First-principles data

r2SCAN meta-GGA predicts that WCo$_2$Al$_3$ (P4/mmm) has an atomic volume of 12.6 A^3/atom.
PBEsol+DMFT predicts that LuVAsO (Pmma) has a largest screened d-shell local moment in the paramagnetic phase of 2.853 Bohr magnetons and a largest unscreened (instantaneous) d-shell local moment of 3.031 Bohr magnetons.
GGA-PBEsol predicts that MnNi2Ga (P4/mmm) has a net magnetization of 1.06 μB/atom. Measurements on MnNi2Ga (Fm-3m) find a saturation moment per atom of 1.05 μB.
PET-OMat-S (machine-learned potential) gives TiFe$_3$Tl$_2$ (P4/mmm) (remark: without LO-TO splitting) a highest phonon wavenumber at q = 0 (without LO–TO splitting) of 235 cm⁻¹.
r2SCAN meta-GGA gives TiNi$_2$Pt (P4/mmm) an elastic modulus C$_{13}$ of 167.4 GPa, an elastic modulus C$_{33}$ of 332.4 GPa, an elastic modulus C$_{44}$ of 143.2 GPa, a VRH Poisson's ratio of 0.283, a polycrystalline P-wave velocity of 5.692 km/s and a v$_t$ (polycrystal) of 3.130 km/s.
MACE-MPA-0 (machine-learned potential) gives Ir$_3$Co$_{13}$ (Cmm2) a wavenumber of the lowest-lying optical phonon at the Brillouin zone centre (negative if imaginary) of 82.98 cm⁻¹.
GGA-PBEsol predicts that Hf$_2$IrPdSi$_2$ (P2$_1$/c) has an atomic volume of 15.6 A^3/atom.
HSE06 hybrid DFT gives Sn6CuTe2 (P-62m) a calculated bandgap of 0.00 eV.
AM05 gives FeB-type TiSi (Pnma) a calculated bandgap of 0.00 eV. When TiSi (Pnma) is measured, the band gap is 0 eV (metallic, no gap).
GGA-PBEsol predicts that CsBe$_4$As$_3$ (P4/mmm) has an atomic volume of 18.4 A^3/atom.
vdW-DF3-opt2 predicts that ScPt$_2$Hg (P4/mmm) has an atomic volume of 17.3 A^3/atom.
rVV10 predicts that CB$_4$Cl$_6$O (R3m) (at p = 4 GPa) has an atomic volume of 17.5 A^3/atom. In experiments on CB4Cl6O (R3m) at ambient pressure, the volume is 22.69 Å³/atom (292 K, diffraction).